orthorhombic SnGe (space group Imm2), uniaxial strain ∥ [010]: +2% / r²SCAN / mean atomic volume: 29.1 Å3/atom
monoclinic PdPt3Ge2Si2 (space group Pm) / MACE-MPA-0 (machine-learned potential) / mean atomic volume: 15.9 Å3/atom
Sr2ZnWO6 (space group Fm-3m), at 2 GPa / PET-OMat-S (machine-learned potential) / mean atomic volume: 12.9 Å3/atom; vs observed: Sr2ZnWO6 (Fm-3m) at ambient pressure: volume = 12.59 Å³/atom (diffraction)
orthorhombic Na2Bi2Te3Se (space group Imm2) / GGA-PBE / mean atomic volume: 31.9 Å3/atom
trigonal Hf3TiAl2C2 (space group P3m1), (10-10) biaxial strain, ε = +0.75% / GGA-PBEsol / mean atomic volume: 15.9 Å3/atom
wurtzite aluminium arsenide / rSCAN / mean atomic volume: 22.9 Å3/atom; vs observed: AlAs (F-43m): volume = 22.67 Å³/atom (diffraction)
MoC (space group P63/mmc) / PET-MAD-S 1.6 (machine-learned potential) / mean atomic volume: 12.0 Å3/atom
fcc copper / GGA-PBEsol / mean atomic volume: 11.3 Å3/atom; vs observed: volume = 11.79 Å³/atom (293 K, diffraction)
SnSi3 (space group R-3m) / GGA-PBEsol / mean atomic volume: 23.3 Å3/atom
Si2CGe (space group P3m1) / PET-OMat-S (machine-learned potential) / mean atomic volume: 15.3 Å3/atom
rhombohedral Zn2NCl (space group R3m), (0001) biaxial strain, ε = +2% / PBE+D3(BJ) / mean atomic volume: 17.0 Å3/atom
tetragonal YTaCu2Si4 (space group P4mm), (110) biaxial strain, ε = +1.6% / GGA-PBEsol / mean atomic volume: 15.9 Å3/atom
cubic K3SbCl6 (space group Fm-3m) / GGA-PBEsol / mean atomic volume: 33.8 Å3/atom
hexagonal TiNi2Sb (space group P6_3/mmc) / GGA-PBEsol / mean atomic volume: 14.3 Å3/atom
cubic Ba2BiSbO6 (space group Fm-3m), uniaxial strain ∥ [111]: +2% / SevenNet-0 (machine-learned potential) / mean atomic volume: 16.4 Å3/atom; vs observed: unstrained Ba2BiSbO6 (Fm-3m): volume = 15.79 Å³/atom (diffraction)
lithium niobite (LiNbO2), under 3 GPa / DFT-LDA / mean atomic volume: 9.0 Å3/atom; vs observed: LiNbO2 (P63/mmc) at ambient pressure: volume = 9.66 Å³/atom (diffraction)
tetragonal In2GaAs3 (space group I-4m2) / GGA-PBE / mean atomic volume: 27.6 Å3/atom
tetragonal lead dibromide (space group P4_2/mnm) / LAK / mean atomic volume: 40.2 Å3/atom; vs observed: PbBr2 (Pnma): volume = 30.34 Å³/atom (diffraction)
CuAu-ordered GaAlN2 / GGA-PBEsol / mean atomic volume: 10.9 Å3/atom
4H-carborundum, P63mc (form 2) before relaxation / GGA-PBE / mean atomic volume: 10.5 Å3/atom; vs observed: SiC (R3m): volume = 10.33 Å³/atom (diffraction)
monoclinic W4SSe6Te (space group Cm), (100) biaxial strain, ε = -0.75% / r2SCAN+D3(BJ) / mean atomic volume: 20.6 Å3/atom
monoclinic Co2Pt3Ni (space group C2/m), (001) biaxial strain, ε = -1.5% / PET-OMat-S (machine-learned potential) / mean atomic volume: 13.3 Å3/atom
trigonal GeSiO4 (space group P312) / GGA-PBEsol / mean atomic volume: 16.6 Å3/atom
β-elemental mercury / GGA-PBEsol / mean atomic volume: 24.1 Å3/atom; vs observed: Hg (P21/c): volume = 45.13 Å³/atom (diffraction)
trigonal InGa3Te2Se2 (space group P3m1), (0001) biaxial strain, ε = -0.8% / SevenNet-0+D3(BJ) (machine-learned potential) / mean atomic volume: 28.0 Å3/atom
Rb6ClBr5 (space group C2/m), -0.5% biaxial strain in the (100) plane / r²SCAN / mean atomic volume: 34.2 Å3/atom
orthorhombic BiCoO2S (space group Pmm2) / rev-vdW-DF2 (remark: not the ground state) / mean atomic volume: 14.9 Å3/atom
CoAl (space group P213), +0.5% uniaxial strain along [001] / GGA-PBE / mean atomic volume: 12.0 Å3/atom
tetragonal Si2SnGe (space group P-4m2) / DFT-LDA / mean atomic volume: 23.8 Å3/atom
orthorhombic MgSnO2 (space group Pmn2_1) / MACE-MPA-0 (machine-learned potential) / mean atomic volume: 15.3 Å3/atom
rhombohedral CsKH6SnO6 (space group R3), (0001) biaxial strain, ε = +3% / GGA-PBE / mean atomic volume: 12.5 Å3/atom
cubic LaAg (space group Pm-3m) / GGA-PBEsol / mean atomic volume: 26.5 Å3/atom; vs observed: volume = 26.58 Å³/atom (diffraction)